Zr2ZnIn (I4/mmm, No. 139) / r2SCAN / V/N: 20.2 Å^3/atom
Zr4AgGa (I422, No. 97) / HSE12s / V/N: 20.9 Å^3/atom
GaAl2BP4 (Pmm2, No. 25), under 4.5 GPa pressure / PBEsol+D3(BJ) / V/N: 16.9 Å^3/atom
TlAlPAs (R3m, No. 160) / r²SCAN+D3(BJ)-ATM / V/N: 24.8 Å^3/atom
AgNa2BiBr6 (R3, No. 146) / PET-MAD-S 1.6 (machine-learned potential) / V/N: 30.6 Å^3/atom
Sc4As3S (Cmmm), -1% biaxial strain in the (001) plane / HSE06 / V/N: 19.4 Å^3/atom
NbS (niobium(II) sulfide) (I4_1md, No. 109) / SCAN+rVV10 / V/N: 15.4 Å^3/atom [observed: NbS (P-6m2): volume = 15.55 Å³/atom (diffraction)]
ReFeB2 (Amm2, No. 38) / r2SCAN / V/N: 9.1 Å^3/atom
RbScSbH (P3m1, No. 156) / LDA (remark: doubtful: it relaxed to a cell whose proportions differ from the given one's by over 8%) / V/N: 28.3 Å^3/atom
WHfMoO6 (P1, No. 1) / PBEsol (remark: not the ground state) / V/N: 18.4 Å^3/atom
4H-copper / GFN1-xTB (tight binding) / V/N: 14.0 Å^3/atom [observed: Cu (Fm-3m): volume = 11.81 Å³/atom (diffraction)]
RbAgH2I4 (I222, No. 23) / HSE06 / V/N: 36.4 Å^3/atom
Ti8CO (Fm-3m, No. 225) / r2SCAN / V/N: 14.6 Å^3/atom
RuPt2AgAl2 (P-4m2, No. 115) / PBEsol / V/N: 17.3 Å^3/atom
TaMo3Ru4Au4 (Imm2, No. 44) / PBEsol / V/N: 15.6 Å^3/atom
Mg2Zn2S3Se (P3m1, No. 156) / ωB97X / V/N: 22.1 Å^3/atom
Ba2Cu3S5 (Cmmm, No. 65) / HSE06 / V/N: 24.3 Å^3/atom
Al4PAs2Sb (R3m, No. 160) / LDA / V/N: 23.2 Å^3/atom
delafossite RhPdO2, uniaxially strained by -3% along [11-20] / PET-OMat-S (machine-learned potential) / V/N: 12.2 Å^3/atom
Cs3Au2Br (Immm, No. 71), under 1 GPa pressure / PBEsol / V/N: 42.2 Å^3/atom
CaCu2Zn2 (I4/mmm) / r²SCAN+SOC / V/N: 17.3 Å^3/atom
PtPd2 (P-3m1), +3% biaxial strain in the (0001) plane / HSE12s / V/N: 15.2 Å^3/atom
Ti2ZnN (P63/mmc), -1% biaxial strain in the (0001) plane / PET-MAD-S 1.6 (machine-learned potential) / V/N: 12.7 Å^3/atom
Ga2Al2PSb2As (C2) / revPBE0+SOC / V/N: 25.4 Å^3/atom
Ca2Zr3O8 (C2/m, No. 12) / HSE06 / V/N: 14.3 Å^3/atom
zinc-blende MgSe (F-43m), +1.2% biaxial strain in the (111) plane / PBEsol / V/N: 26.5 Å^3/atom
La3SbBiAs (C2/c, No. 15) / r²SCAN+SOC / V/N: 33.9 Å^3/atom
Cs3Na3As2 (R-3m) / PBEsol / V/N: 39.1 Å^3/atom
CsLiCdSe2 (I-4m2, No. 119) / PBEsol / V/N: 27.4 Å^3/atom
Mg3CdTe4 (P-43m, No. 215) / PET-OMat-S+D3(BJ) (machine-learned potential) / V/N: 33.4 Å^3/atom
HfTa2V3C3 (P3m1) / PET-OMat-S (machine-learned potential) / V/N: 12.8 Å^3/atom
YCuSe2 (Pnma, No. 62) / PBEsol / V/N: 22.5 Å^3/atom